| Compound | Symmetry | System | Functional | Calculated energy gap [eV] | expt. |
|---|---|---|---|---|---|
| zinc-blende GaN | F-43m | (110) slab, 4.8 Å film | HSE06@PBE | 2.28 | bulk GaN (zincblende, F-43m): band gap 3.3 eV (0 K, direct) |
| rhombohedral YAlO3 | R-3c | - | SCAN | 5.71 | - |
| hexagonal CuH | P6_3mc | - | DFT-PBE | 0.64 | - |
| Sn2F3I | Cmcm | (110) surface, 8.1 Å film | DFT-PBEsol | 2.71 | - |
| 2H β-GaSe | - | 2D slab, 4 layers | HSE06@PBE | 1.83 | GaSe (P63/mmc): band gap 3.5 eV (film, doped, 1 layer, 77 K, scanning tunnelling spectroscopy) |
| trigonal WSSe | P3m1 | 2D slab, 2 layers | HSE06@PBE | 1.51 | WSSe (P3m1): optical gap 1.89 eV (film, 1 layer, 4 K, reflectance contrast and photoluminescence) |
| In3GaN4 | Cm | (010) surface, 8.7 Å film | hybrid DFT (HSE06) | 1.39 | - |
| BaS2 | C2/c | - | HSE06@PBE | 2.60 | BaS2 (C2/c): band gap 2.72 eV (nanostructure, diffuse reflectance) |
| monoclinic ordered Ta1.5Nb0.5O5 | Pm | - | HSE06@PBE | 4.64 | - |
| rhombohedral MoSn2S6 | R-3 | 2D slab, 2 layers | LDA (VWN) | 0.00 | - |
| monoclinic SnGe2Te3 | Cm | - | hybrid DFT (HSE06) | 0.73 | - |
| orthorhombic VTiSi2 | Cmmm | - | DFT (LDA) | 0.00 | - |
| orthorhombic NiSn | Pnma | - | r2SCAN+rVV10 | 0.00 | - |
| monoclinic TaVO5 | P2_1/m | 2D slab, 2 layers | hybrid DFT (HSE06) | 3.31 | - |
| orthorhombic Sb2Se3 | Pnma | 2D slab, 1 layer | HSE06@PBE | 1.33 | bulk Sb2Se3 (orthorhombic, Pnma): band gap 1.2 eV |
| CdHgTe2 | Pmc21 | (110) surface, 8.0 Å film | DFT (r2SCAN) | 1.33 | - |